formula & symmetry & system & method & result & observed \\
\hline
Mn2TiGa & Fm-3m, No. 225 & - & DFT (r2SCAN) & formation energy -0.27 eV per atom & - \\
VTe2 & P-3m1 & - & r2SCAN+rVV10 & volume 25.8 Å³ per atom & VTe2 (C2/m): volume 24.47 Å³/atom (diffraction) \\
ZrSbAs & Pnnm, No. 58 & - & r2SCAN+rVV10 & volume 22.0 Å³ per atom & - \\
Pa2SiC2 & I4/mmm, No. 139 & - & DFT (PBEsol) & formation energy -0.45 eV per atom & - \\
CuCrTiO4 & P2_1, No. 4 & - & r2SCAN+U & volume 10.4 Å³ per atom & - \\
Li2FeF4 & I4/mmm, No. 139 & - & r2SCAN+U & volume 12.4 Å³ per atom & - \\
Li2NbN2F & P-3m1, No. 164 & (01-12) slab & DFT (r2SCAN) & surface energy 0.73 J/m² & - \\
WN2 (tungsten dinitride) & Fd-3m, No. 227 & - & DFT (r2SCAN) & net magnetic moment 0.00 μB per atom & - \\
CsFeSiO4 & F-43m, No. 216 & - & DFT (r2SCAN) & volume 18.4 Å³ per atom & - \\
Ta2Ni4Ir3Se & Immm, No. 71 & - & r2SCAN+rVV10 & exfoliation energy 31.9 meV/Å² & - \\
GaMoO4 & C2/m, No. 12 & - & DFT (r2SCAN) & net magnetic moment 0.00 μB per atom & - \\
MgBe3SiB3P3O18 & P-6c2, No. 188 & - & hybrid DFT (HSE06) & volume 10.0 Å³ per atom & - \\
V3Fe3Sn4 & P-1, No. 2 & - & DFT (r2SCAN) & formation energy -0.01 eV per atom & - \\
LiSi2B & P4_2/nmc, No. 137 & - & DFT (r2SCAN) & volume 12.8 Å³ per atom & - \\
Ru2SiO7 & I-4m2 & - & r2SCAN+rVV10 & volume 11.2 Å³ per atom & - \\
KBa3Sr4Ta2V6O24 & R-3m, No. 166 & - & DFT (r2SCAN) & formation energy -3.03 eV per atom & - \\